First-principles data

* monoclinic Nb$_{2}$CoMo$_{6}$ [C2/m, no. 12]: DFT-PBEsol volume 15 Å³ per atom
* tetragonal Zr$_{2}$PdCu [P4/mmm, no. 123], +1% strain applied along the [110] axis: EAM (force field) (remark: doubtful: it relaxed to a cell whose proportions differ from the given one's by over 8%) energy relative to the unstrained cell 0.375 meV/atom, uniaxial stress, positive in tension 0.676 GPa
* orthorhombic TaMoAsP [Imm2, no. 44]: LAK (remark: doubtful: it includes the strain energy of another functional's geometry) formation energy -0.6 eV per atom
* monoclinic Co$_{2}$AgPd [P2$_{1}$/m, no. 11]: DFT-HSE06 theoretical band gap 0.0 eV
* rhombohedral Sc$_{2}$Ir$_{3}$Sn$_{2}$ [R3m, no. 160]: DFT-HSE06 volume 18 Å³ per atom
* V4CrRu3 [P4/mmm]: DFT-PBEsol formation energy -0.2 eV per atom
* trigonal NbVBr$_{6}$ [P$\bar{3}$1m, no. 162], using the NbVI$_{6}$ cell parameters: LAK magnetic moment 0.3 μB per atom
* orthorhombic SnVF$_{5}$ [Immm, no. 71], moments aligned ferromagnetically: DFT-HSE06 (remark: doubtful: it includes the strain energy of another functional's geometry) formation energy -2.9 eV per atom
* monoclinic CsSbF$_{4}$ (cesium tetrafluoroantimonate(III)) [C2, no. 5]: DFT-PBEsol electron effective mass 1.40 electron masses
* tetragonal Sc$_{3}$HfCd$_{4}$ [P4/mmm, no. 123]: MACE-MPA-0 (machine-learned potential) lowest optical phonon at the zone centre (negative if imaginary) 58.12 cm⁻¹
* W3Ag2Ni [P4/mmm], on the lattice of W3Ir2Ni: DFT-HSE06 elastic constant C33 400.6 GPa, elastic constant C44 170.7 GPa, Poisson's ratio (Hill average) 0.376, longitudinal speed of sound in a polycrystal 5.050 km/s, transverse speed of sound in a polycrystal 2.248 km/s, elastic Debye temperature 311.9 K
* rhombohedral HfPd$_{4}$Sn$_{3}$ [R$\bar{3}$m, no. 166]: WC volume 18 Å³ per atom
* tetragonal Ti$_{3}$Cu$_{4}$ [I4/mmm, no. 139], +2.4% biaxial (001) strain at constant perpendicular cell length: DFT-r2SCAN density of states within about 0.2 eV of the Fermi level 0.391 states/eV per atom, spin polarisation near the Fermi level -9.48 %, largest spin moment on one atom 0.403 μB, energy relative to the unstrained cell 14.57 meV/atom, mean in-plane stress, positive in tension 7.028 GPa; vs observed: unstrained Ti3Cu4 (I4/mmm): ordered moment = 0.17 μB (single crystal, for Ti, 5 K, single-crystal neutron diffraction)
* BaAuZn2Ge [I4mm]: v2-sregTM theoretical band gap 0.0 eV
* hexagonal Nb$_{2}$AlN [P6$_{3}$/mmc, no. 194], biaxial ε$_{∥}$ = -2.4%, (10$\bar{1}$0) plane: BEEF-vdW density of states within about 0.2 eV of the Fermi level 0.288 states/eV per atom
* Au2CdSiSeTe3 [P1]: PET-MAD-S 1.6 (machine-learned potential) formation energy -0.2 eV per atom
* hexagonal ScP (scandium phosphide) [P6$_{3}$/mmc, no. 194]: DFT-PBEsol elastic constant C13 60.52 GPa, elastic constant C33 235.7 GPa, elastic constant C44 81.21 GPa, Poisson's ratio (Hill average) 0.236, longitudinal speed of sound in a polycrystal 7.516 km/s, transverse speed of sound in a polycrystal 4.419 km/s
* rhombohedral Hf$_{2}$Mn$_{3}$Ru [R$\bar{3}$m, no. 166]: DFT-PBEsol volume 14 Å³ per atom
* rhombohedral Li$_{3}$MoO$_{3}$H$_{3}$ [R3, no. 146]: DFT-PBEsol elastic constant C33 69.32 GPa, elastic constant C44 16.41 GPa, Poisson's ratio (Hill average) 0.288, longitudinal speed of sound in a polycrystal 5.329 km/s, transverse speed of sound in a polycrystal 2.909 km/s, elastic Debye temperature 451.5 K
* CBrAs [R3m]: GLLB-SC (remark: doubtful) electron effective mass 1.50 electron masses
* orthorhombic PbRuO$_{3}$ [Pnma, no. 62], external pressure of 2 GPa: DFT-r2SCAN magnetic moment 0.4 μB per atom
* RuSe2 [P63/mmc]: DFT-r2SCAN (remark: doubtful: it includes the strain energy of another functional's geometry) energy relative to the pyrite structure 347.7 meV/atom
* tetragonal Mn$_{4}$Ni$_{5}$ [I4/mmm, no. 139], +3% biaxial (001) strain at constant perpendicular cell length: DFT-r2SCAN (remark: not the ground state) density of states within about 0.2 eV of the Fermi level 0.574 states/eV per atom, spin polarisation near the Fermi level -43.23 %, largest spin moment on one atom 3.835 μB
* orthorhombic FeSn$_{2}$ (iron distannide) [Fddd, no. 70]: SevenNet-0 (machine-learned potential) lowest optical phonon at the zone centre (negative if imaginary) -92.68 cm⁻¹
* orthorhombic Sc$_{3}$Pb$_{7}$ [Cmmm, no. 65]: DFT-HSE06 volume 26 Å³ per atom
* monoclinic Ta$_{2}$PdS$_{6}$ [C2/m, no. 12], biaxial ε$_{∥}$ = +2%, (100) plane: r2SCAN+D3(BJ) energy relative to the unstrained cell 6.306 meV/atom, mean in-plane stress, positive in tension 2.616 GPa
* triclinic WS$_{3}$ (tungsten trisulphide) [P$\bar{1}$, no. 2]: r2SCAN+D3(BJ) formation energy -0.5 eV per atom
* BaCuZn3 [Pm-3m], on the lattice of BaPtZn3: MACE-MPA-0 (machine-learned potential) bulk modulus 31 GPa
* rhombohedral Ag$_{4}$Pb [R$\bar{3}$m, no. 166]: DFT (LDA) theoretical band gap 0.0 eV
* rhombohedral ordered Mg$_{0.5}$Hg$_{0.25}$Zn$_{0.25}$Te [R3m, no. 160]: HLE17 theoretical band gap 1.3 eV
* Zr2SnS6 [P-3m1], -2.4% biaxial strain in the (0001) plane: rev-vdW-DF2 theoretical smallest direct gap 1.294 eV
* Dy4SiSe3 [I4/mmm]: PET-OMat-S (machine-learned potential) formation energy -1.6 eV per atom